DFT results

crystal & symmetry & system & functional & remark & result & experiment \\
\hline
tetragonal LaNi2Sb2 & I4/mmm & - & r²SCAN & - & volume 20.6 Å³/atom & - \\
orthorhombic EuPtAl2 & Cmcm & - & r²SCAN & - & density of states within about 0.2 eV of the Fermi level 1.144 states/eV per atom; spin polarisation near the Fermi level 63.67 %; shear modulus (Hill average) 41.38 GPa; Young's modulus (Hill average) 103.0 GPa; largest spin moment on one atom 6.832 μB; Poisson's ratio (Hill average) 0.244 & - \\
trigonal Mg2CdZnS4 & P3m1 & +2.4% equibiaxial strain in (0001), other strain components zero & DSH & - & theoretical smallest direct gap 3.625 eV & - \\
orthorhombic Sr3Pb2O7 & Cmcm & - & SevenNet-0 (machine-learned potential) & - & energy of formation -1.93 eV/atom & - \\
TiIr & Pmma & - & r²SCAN & - & density of states within about 0.4 eV of the Fermi level 0.762 states/eV per atom & - \\
Hf3S5Se & R3 & - & evGW0@r²SCAN & - & theoretical smallest direct gap 2.568 eV & Hf3S5Se (alloy, P-3m1): band gap = 1.73 eV (300 K, optical absorption edge) \\
trigonal BaBi2O6 & P-31m & - & MACE-MPA-0 (machine-learned potential) & - & energy of formation -1.53 eV/atom & - \\
cubic Tl2WBr6 & Fm-3m & -3% biaxial strain parallel to (111) & r²SCAN+SOC & - & volume 29.6 Å³/atom & - \\
hexagonal Ti4AlSiC2 & P-6m2 & - & HSE06 & doubtful: it includes the strain energy of another functional's geometry & energy of formation -0.89 eV/atom & - \\
monoclinic Mg2Ta2O7 & C2/m & -1% strain applied along the [100] axis & mBJ & - & onset of strong absorption (10 per μm) 5.835 eV; reflectance at 589 nm 7.838 %; refractive index at 589 nm 1.778; extinction coefficient at 589 nm 0.000; refractive index at 193 nm 2.196; extinction coefficient at 193 nm 0.535 & - \\
orthorhombic Pb5Sn2S7 & Immm & - & r²SCAN & - & density 6.811 g/cm³; mean distance to the nearest neighbour 2.941 Å; lattice constant a 4.192 Å; lattice constant b 5.934 Å; lattice constant c 29.36 Å; mean distance from the S site to its 6 nearest neighbours 2.966 Å & - \\
CoGeF4 & Pmn21 & - & CHGNet 0.3.0 (machine-learned potential) & doubtful: it relaxed to a cell whose proportions differ from the given one's by over 8%; without LO-TO splitting & top optical phonon 441 cm-1 & - \\
orthorhombic V2Al5Fe & Cmmm & P = 2.5 GPa & PET-OMat-S (machine-learned potential) & - & volume 14.0 Å³/atom & - \\
orthorhombic RuIr2Co & Pmmm & up-up-down magnetic order & MS0 & - & theoretical band gap 0.00 eV & - \\
rhombohedral Mg2Fe3Al & R-3m & - & PBEsol & - & energy of formation 0.00 eV/atom & - \\
tetragonal MnFe2Pt9 & P4/mmm & - & HSE06 & not the ground state & energy of formation -0.52 eV/atom & - \\
TiCu4 & I4/m & - & LDA & doubtful: it includes the strain energy of another functional's geometry & energy of formation -0.09 eV/atom & TiCu4 (Pnma): formation enthalpy = -27.65 kJ/mol (calorimetry) \\
tetragonal La2YO2 & I4/mmm & - & v2-sregTM & - & density of states within about 0.2 eV of the Fermi level 1.221 states/eV per atom & - \\
monoclinic RhTeCl & C2/m & +2.4% shear, axes [001] and [010] & HSE06+D3 & - & mean distance to the nearest neighbour 2.517 Å; shortest distance from Cl to its first shell of neighbours 2.503 Å; longest distance from Cl to its first shell of neighbours 2.535 Å & - \\
cubic TaCu2 & Fd-3m & - & ADP (force field) & - & volume 14.3 Å³/atom & - \\
cubic TiCoCu4 & F-43m & - & PBEsol & - & density of states within about 0.2 eV of the Fermi level 0.898 states/eV per atom; spin polarisation near the Fermi level -27.97 %; largest spin moment on one atom 0.935 μB & - \\
Pt5CuP & P4/mmm & - & LDA (VWN) & - & theoretical band gap 0.00 eV & - \\
orthorhombic Fe3Rh2PdNi6 & Pmm2 & - & MACE-MPA-0 (machine-learned potential) & - & shear modulus (Hill average) 93.75 GPa; Young's modulus (Hill average) 242.9 GPa; Poisson's ratio (Hill average) 0.296; longitudinal speed of sound in a polycrystal 5.871 km/s; transverse speed of sound in a polycrystal 3.162 km/s; elastic Debye temperature 455.5 K & - \\
tetragonal CrV2ZnN & P4/mmm & - & AM05 & doubtful & largest spin moment on one atom 0.236 μB & - \\
cubic CsVN2 & Fd-3m & - & HSE06 & - & theoretical band gap 1.26 eV & - \\
tetragonal Ca5Cd4Al & P4/mmm & - & r²SCAN & - & energy of formation -0.34 eV/atom & - \\
monoclinic LaY2Co4Pb2 & C2/m & constrained to the LaY2Co4Ga2 lattice & PBEsol & - & density of states within about 0.2 eV of the Fermi level 0.746 states/eV per atom; spin polarisation near the Fermi level -5.38 %; largest spin moment on one atom 0.412 μB & - \\
tetragonal MgRh2CoC & P4/mmm & - & r²SCAN & - & bulk modulus 198 GPa & - \\
hexagonal SrMgGa4 & P6/mmm & - & SCAN+rVV10 & - & theoretical band gap 0.00 eV & - \\
tetragonal CsSnBr3 & P4/mbm & - & HSE06 & - & onset of strong absorption (10 per μm) 2.538 eV; reflectance at 589 nm 16.78 %; refractive index at 589 nm 2.347; extinction coefficient at 589 nm 0.281; refractive index at 193 nm 1.569; extinction coefficient at 193 nm 0.682 & - \\
triclinic C9H6FNO3Se & P-1 & - & rVV10 & - & volume 10.8 Å³/atom & - \\
trigonal Be4CdTe5 & P3m1 & - & HSE06 & - & theoretical band gap 1.71 eV & - \\